Simulation summary

PET-MAD-S 1.6+D3(BJ) (machine-learned potential) predicts that InBNP (P3m1) has an atomic volume of 14 Å^3/atom.
DFT-PBEsol predicts that hexagonal CoSe (cobalt monoselenide) (P6₃/mmc) (external pressure of 2 GPa) has a DOS within ~0.2 eV of EF of 0.898 states/eV per atom and a mean magnitude of the group velocity on the Fermi surface of 3.274 10⁵ m/s.
r2SCAN+D3(BJ) gives trigonal InGa₇Se₇S (P3m1) a hole effective mass (harmonic mean over directions) of 0.352 m0.
SevenNet-l3i5 (machine-learned potential) predicts that β-lutetium disilicate has an enthalpy of formation of -3.3 eV atom⁻¹.
DFT-PBE gives FeIr2Ni (P4/mmm) (remark: not the ground state) an atomic volume of 13 Å^3/atom.
DFT-PBE gives tetragonal Ba₂Zr₂N₃F₃ (P4mm) (-0.5% (001) biaxial strain) (remark: doubtful: the k-mesh, or the interpolation on it, may be too coarse) a DOS within ~0.2 eV of EF of 0.136 states/eV per atom.
PET-OMAD-S (machine-learned potential) predicts that hexagonal ZrVN₂ (P6̄m2) has a frequency of the lowest Γ-point optical mode (negative values denote imaginary frequencies) of 199.2 cm⁻¹.
DFT-PBE predicts that bcc Fe (Im-3m) has an atomic volume of 11 Å^3/atom. As measured, it has a volume of 11.76 Å³/atom (298 K, diffraction).
PBE+U predicts that orthorhombic NaSrCo₂F₇ (Imma) has a length of lattice vector a of 7.474 angstrom, a unit-cell parameter b of 7.703 angstrom and a cell length c of 10.61 angstrom.
MACE-MPA-0 (machine-learned potential) gives tetragonal Zr₂Ge₂TeO (P4mm) (external pressure of 2.5 GPa) an atomic volume of 18 Å^3/atom.
Stillinger-Weber (force field) predicts that rhombohedral CdHgZn₂Te₄ (R3m) (+2.25% (0001) biaxial strain) has an atomic volume of 32 Å^3/atom.
DFT-PBEsol gives cubic RbFe₂O₆ (Fd3̄m) (using the RbOs₂O₆ cell parameters) a mean nearest-neighbor separation of 2.038 angstrom and a mean distance d_avg of the 6 nearest atoms from the Fe site of 1.892 angstrom.
DFT-PBE gives tetragonal RhAl₂ (P4/mmm) an atomic volume of 17 Å^3/atom.
optB86b-vdW predicts that ThPd2H2 (P6/mmm) has a computed band gap Eg of 0.0 eV.
PET-OMAD-S+D3(BJ) (machine-learned potential) predicts that Sc2Ga2AlN5 (R3m) has an enthalpy of formation of -1.3 eV atom⁻¹.
AM05 predicts that rhombohedral B₂NSb (R3m) has a DOS within ~0.2 eV of EF of 0.208 states/eV per atom and a mean magnitude of the group velocity on the Fermi surface of 4.863 10⁵ m/s.